- NbScSi (Pnma, no. 62): DFT (PBEsol) mean atomic volume 17.8 Å^3/atom
- Nb₂Sn₂O₇ (C2, no. 5): DFT (r2SCAN) mean atomic volume 14.2 Å^3/atom
- cubic diamond (C): hybrid DFT (HSE06) mean atomic volume 5.6 Å^3/atom [experiment: volume = 5.67 Å³/atom (313 K, diffraction)]
- EuGe26Si26Se (R3m): DFT (r2SCAN) mean atomic volume 21.7 Å^3/atom
- wurtzite AlN (P63mc): DFT (r2SCAN) mean atomic volume 10.4 Å^3/atom [experiment: volume = 10.43 Å³/atom (diffraction)]
- CoMnMoN3 (Cm): DFT (r2SCAN) mean atomic volume 9.3 Å^3/atom
- PdSr₄ (Cmmm, no. 65): r²SCAN+rVV10 mean atomic volume 45.4 Å^3/atom
- GaBiO₃ (Cmc2₁, no. 36): DFT (r2SCAN) mean atomic volume 12.9 Å^3/atom
- Fe₃MnGeTe₂ (P6₃/mmc, no. 194): DFT (r2SCAN) mean atomic volume 18.3 Å^3/atom
- GaIn₂O₄F (Pnma, no. 62): DFT (r2SCAN) mean atomic volume 11.8 Å^3/atom
- AlGaP₂ (R3m, no. 160): DFT (r2SCAN) mean atomic volume 20.4 Å^3/atom
- Al₂InP₃ (Cc, no. 9): DFT (r2SCAN) mean atomic volume 22.1 Å^3/atom
- V₁₂NbIrTi₄Sr₆O₄₈ (P1̄, no. 2): DFT (r2SCAN) mean atomic volume 14.3 Å^3/atom
- SnNbTiHfB₅ (P6̄m2, no. 187): DFT (r2SCAN) mean atomic volume 11.3 Å^3/atom
- PtRe₂MoC₂ (P6̄m2, no. 187): DFT (r2SCAN) mean atomic volume 11.8 Å^3/atom
- Ca2As2O7 (P-1): DFT (r2SCAN) mean atomic volume 13.0 Å^3/atom